With GGA-PBE, we obtain for MgCd2O3 (#164) (biaxially strained by +1% in the (0001) plane) (remark: without LO-TO splitting) an ω_max(Γ) of 471 cm^-1.

Calculations on CdHg2Zn2Te5 (#44) (+1.5% [100] uniaxial strain) with r²SCAN (remark: without LO-TO splitting) yield an ω_max(Γ) of 175 cm^-1.

With PET-OMAD-S (machine-learned potential), we obtain for AlNbO4 (P-4m2) (at 5 GPa) (remark: without LO-TO splitting) an ω_max(Γ) of 740 cm^-1.

Calculations on wurtzite HgS (#186) (-3.6% strain along the [11-20] axis, no transverse cell relaxation) with Stillinger-Weber (force field) (remark: without LO-TO splitting) yield an ω_max(Γ) of 363 cm^-1. As measured, unstrained HgS (cinnabar, P3121) has a highest zone-centre phonon of 347.6 cm⁻¹ (powder, Raman spectroscopy).

Calculations on ThRh2 (#194) (at 6 gigapascals) with GGA-PBEsol (remark: without LO-TO splitting) yield an ω_max(Γ) of 168 cm^-1.

With PET-OMAD-S (machine-learned potential), we obtain for TiMoN2 (#166) (remark: without LO-TO splitting) an ω_max(Γ) of 585 cm^-1.

Calculations on SbBP2 (#164) with rev-vdW-DF2 (remark: without LO-TO splitting) yield an ω_max(Γ) of 784 cm^-1.

Calculations on SrCaNb2O6 (Imm2) with SevenNet-l3i5 (machine-learned potential) (remark: without LO-TO splitting) yield an ω_max(Γ) of 608 cm^-1.

Calculations on Mo3HfS8 (P-6m2) with GFN1-xTB (tight binding) (remark: doubtful: it relaxed to a cell whose proportions differ from the given one's by over 8%; without LO-TO splitting) yield an ω_max(Γ) of 389 cm^-1.

With PET-MAD-S 1.6 (machine-learned potential), we obtain for Hf2ZrTiSi4 (#25) (remark: without LO-TO splitting) an ω_max(Γ) of 376 cm^-1.

With PET-MAD-S 1.6 (machine-learned potential), we obtain for ScNbH2 (#47) (remark: without LO-TO splitting) an ω_max(Γ) of 1485 cm^-1.

With PET-OMat-S (machine-learned potential), we obtain for Al3P2As (#44) (remark: without LO-TO splitting) an ω_max(Γ) of 424 cm^-1.